Simulation summary

compound & symmetry & case & theory & remark & average volume per atom [Å³/atom] & experiment \\
\hline
STeZn$_2$ & P3m1, no. 156 & +3% uniaxial strain along [0001] & N12 & - & 23.9 & - \\
MnFe2Ni & P4/mmm & at 2.5 GPa & HSEsol & - & 12.3 & - \\
Cd$_2$MgSe$_4$Zn & R3m, no. 160 & - & PBEsol & - & 26.2 & - \\
Ag$_2$GaSrZn & Imm2, no. 44 & - & HSE06 & - & 22.6 & - \\
CsRbMg2Sb2 & P4mm & - & PET-OMAD-S (machine-learned potential) & - & 34.2 & - \\
NbS$_4$Y & I4$_1$/a, no. 88 & - & PBEsol & - & 22.0 & - \\
NOs$_2$ & P6$_3$/mmc, no. 194 & - & LDA & - & 11.2 & - \\
Ti2GeC & R-3m & - & r2SCAN & - & 13.4 & - \\
O$_2$Si & I$\bar{4}$2d, no. 122 & - & r2SCAN & - & 14.9 & O2Si (P3221): volume 12.56 Å³/atom (diffraction) \\
HfSb2 & I4/mcm & - & HSE06 & - & 23.6 & HfSb2 (Pnnm): volume 24.00 Å³/atom (diffraction) \\
MgNa$_2$Se$_4$Sn & I$\bar{4}$, no. 82 & - & PET-OMAD-S (machine-learned potential) & doubtful: it relaxed to a cell whose proportions differ from the given one's by over 8% & 28.6 & - \\
Pd2Ni4ZnCd5 & I4/mmm & - & r2SCAN & - & 14.9 & - \\
Hf$_4$Mg$_3$N$_3$Zr$_2$ & P$\bar{1}$, no. 2 & - & PET-OMAD-S (machine-learned potential) & - & 17.0 & - \\
Hf$_3$Si$_2$ & P4/mbm, no. 127 & +0.5% biaxial strain in the (001) plane & r2SCAN & - & 18.0 & - \\
Cd$_3$HgSe$_2$Te$_2$ & P3m1, no. 156 & - & HSE12 & - & 32.0 & - \\
AsIn$_6$P$_2$Sb$_3$ & P3m1, no. 156 & - & PBEsol & - & 30.3 & - \\
Ag$_3$CdPt$_6$ & Pm, no. 6 & +2.25% biaxial strain in the (010) plane & HSE12s & - & 16.4 & - \\
InO$_2$Pd & P6$_3$/mmc, no. 194 & - & AM05 & - & 13.9 & - \\
LiIrAs2O6 & R3 & - & PBEsol & doubtful: two programs disagree under PBEsol & 11.9 & - \\
HfSiO4 & I41/amd & -1% biaxial strain in the (100) plane & PBEsol & - & 10.6 & unstrained HfSiO4 (I41/amd): volume 10.73 Å³/atom (diffraction) \\
AtClH$_8$N$_2$ & F$\bar{4}$3m, no. 216 & at 6 GPa & r2SCAN+D3(BJ) & - & 9.9 & - \\
AuCd & R$\bar{3}$m, no. 166 & - & PET-OMAD-S (machine-learned potential) & - & 18.3 & AuCd (Pm-3m): volume 18.30 Å³/atom (diffraction) \\
CaF$_6$Mn & R$\bar{3}$, no. 148 & +1% biaxial strain in the (0001) plane & HISS & - & 16.0 & - \\
delafossite CuInO$_2$ & - & - & SOGGA & - & 13.6 & volume 13.60 Å³/atom (diffraction) \\
C$_5$Si$_4$Ti & Imm2, no. 44 & - & GFN1-xTB (tight binding) & - & 11.3 & - \\
BeCd$_2$O$_3$ & Imm2, no. 44 & -1.6% biaxial strain in the (001) plane & MS1 & - & 12.5 & - \\
CuPt$_2$ & I4/mmm, no. 139 & - & EAM (force field) & - & 13.6 & - \\
GaInN$_2$ & R$\bar{3}$m, no. 166 & at 3 GPa & PBEsol & - & 10.8 & - \\
Mg$_3$O$_5$Sr$_2$ & Immm, no. 71 & -0.8% uniaxial strain along [001] & PBEsol & - & 12.8 & - \\
Ge$_2$Ir$_2$Sr & I4/mmm, no. 139 & - & PBEsol & - & 18.6 & - \\
AgSn$_3$ & R$\bar{3}$m, no. 166 & - & PBEsol & - & 25.1 & - \\
Cd$_2$O$_5$Zn$_3$ & Imm2, no. 44 & - & r2SCAN+rVV10 & - & 13.3 & - \\